BaSrPb2O6 (No. 65); DFT-PBE; atomic volume 16 Å^3/atom
CoPtPd2Si4 (No. 6); DFT (r2SCAN); density of electronic states g(E) within roughly 0.2 eV on either side of the Fermi level 0.246 states/eV per atom
HgSnGeO (R3m); DFT-PBE; formation enthalpy -0.2 eV per atom
Ag2ZnIn2S5 (No. 156); DFT (LDA); density of electronic states g(E) within roughly 0.4 eV on either side of the Fermi level 0.311 states/eV per atom
ZrTa (No. 65); DFT-PBE; lowest zone-center optical phonon frequency (negative if imaginary) 12.68 cm-1
spinel Co2SiO4, ε_biax = -0.5% in the (001) plane; DFT-PBE; magnetic moment per atom 0.9 μB per atom
PtSe2, 2D slab; DFT (r2SCAN); E_vac − E_VBM 6.0 eV
zincblende SiGe (No. 216); DFT-PBEsol; theoretical Eg^dir 1.644 eV
Ba4HfZrTi2O12 (No. 38), ε_biax = +2% in the (100) plane; hybrid DFT (HSE06); theoretical Eg^dir 3.906 eV
Zn2SnGeO6 (R3), +1.5% biaxial strain in the (10-10) plane, other dimensions held; DFT-PBE; electron band mass 0.18 m_e
HfSnS3Se (P3m1), +1.2% uniaxial strain along [1-100]; optB88-vdW; theoretical Eg^dir 1.335 eV
NbP (No. 225); DFT-PBE; compression modulus 170 GPa; vs lab value: NbP (I41md): bulk modulus 207 GPa (synchrotron XRD in a diamond anvil cell)
K2TaNbO6 (P4/mmm); DFT (LDA); a-axis length 3.960 Å; unit-cell parameter c 7.919 Å; density 5.992 g/cm³; average nearest-neighbor distance 2.141 Å
Zr (No. 225); PET-OMat-S (machine-learned potential); vL (polycrystal) 4.274 km s⁻¹; transverse sound velocity vt of the polycrystalline aggregate 2.039 km s⁻¹; elastic-constant Debye temperature TD 239.4 K; vs lab value: Zr (P63/mmc): transverse speed of sound 2.25 km/s (polycrystal, 293 K); Zr (hexagonal, P63/mmc): longitudinal speed of sound 4650 m/s (298 K); Zr (phase not stated): Debye temperature 291 K (mostly from low-temperature calorimetry)
RbSrInP2 (P-4m2); PET-MAD-S 1.6 (machine-learned potential); atomic volume 37 Å^3/atom
MgZr2As3Cl (No. 123); AM05; compression modulus 87 GPa